LiCuO2 in C2/m by r²SCAN -> energy above the convex hull 26 meV atom⁻¹, E_coh 4.04 eV/atom, theoretical density 4.58 g cm⁻³
Ca₂AuBi in Fm3̄m by r2SCAN+rVV10 -> mean phonon frequency ⟨ω⟩ for Ca atoms 151 1/cm, mean phonon frequency ⟨ω⟩ for Au atoms 32 1/cm, mean phonon frequency ⟨ω⟩ for Bi atoms 70 1/cm
Sr3Al2P4 in C2/c, at 300 K by r²SCAN -> intragrain lattice thermal conductivity along a for a grain size of 100 nm 1.6 W/(m K), b-axis κph within one 100 nm crystallite 1.7 W/(m K), c-axis lattice thermal conductivity of a single 100 nm grain 1.4 W/(m K)
MgAs2 in I4122 by HSE06+SOC -> intrinsic conductivity per unit relaxation time (σ/τ) at T = 900 K 0.00036 ×10¹⁸ per Ω m s
GaAlP₂ in R3m by r²SCAN -> average linear thermal expansivity at T = 300 K 4.4 ppm/K, mean coefficient of linear thermal expansion from 300 to 1000 K 5.3 ppm/K, αL (full QHA, 300 K) 4.5 ppm/K, mode-averaged Grüneisen parameter ⟨γ⟩ at T = 300 K 0.68, isochoric temperature derivative of pressure at 300 K 1.2 MPa/K, zero-point volume expansion 0.48 % of volume
Zn₄SeS₃ in P4̄3m, holes by HSE06+SOC -> thermoelectric power at 300 K and a carrier density of 1e+18 cm⁻³ 527 uV/K, thermoelectric power at 300 K and a carrier density of 1e+19 cm⁻³ 332 uV/K, thermoelectric power at 300 K and a carrier density of 1e+20 cm⁻³ 158 uV/K, thermoelectric power at 300 K and a carrier density of 1e+21 cm⁻³ 63 uV/K
SrCa₂S₃ in Immm by r²SCAN -> one-dimensional rms displacement of Sr atoms at 0 K 0.041 Å, one-dimensional rms displacement of Ca atoms at 0 K 0.051 Å, one-dimensional rms displacement of S atoms at 0 K 0.053 Å
In₂S₃ in I4₁md by r2SCAN+rVV10 and r2SCAN -> maximum longitudinal piezoelectric coefficient e33* 0.19 C/m2, maximum longitudinal piezoelectric coefficient d33* 5.8 pC/N, maximum shear piezoelectric charge constant 13.0 pC/N, magnitude of the hydrostatic piezoelectric strain constant 3.1 pC/N, maximum longitudinal piezoelectric voltage coefficient g33* 95.4 mV m/N, square of the maximum thickness-mode electromechanical coupling factor 1.5 %
stannite-type Cu₂ZnSiS₄, electrons by r2SCAN+SOC -> maximum S²σ/τ at 300 K 6.3 ×10¹⁰ W/(m K² s), maximum S²σ/τ at 600 K 28 ×10¹⁰ W/(m K² s), maximum S²σ/τ at 900 K 63 ×10¹⁰ W/(m K² s)
Zn(NH₃)CO₃ in Pna2₁, electrons by r2SCAN+SOC -> thermoelectric power at 900 K and a carrier density of 1e+18 cm⁻³ -574 uV/K, thermoelectric power at 900 K and a carrier density of 1e+19 cm⁻³ -377 uV/K, thermoelectric power at 900 K and a carrier density of 1e+20 cm⁻³ -190 uV/K
Ca₂Rh₅B₄ in Fmmm by r²SCAN -> zero-point volume expansion 0.61 % of volume, mean atomic volume Vat (T = 300 K) 13.76 A^3/atom, density at 300 K 7.00 g cm⁻³, static bulk modulus 169 GPa, bulk modulus at 0 K 165 GPa, bulk modulus at 300 K 162 GPa [experiment: volume = 13.54 Å³/atom (diffraction)]
ZnMnCr4Se8 in F-43m by r2SCAN and HSE06 (remark: signs depend on the cell's orientation) -> piezoelectric coefficient d14 0.8 pC/N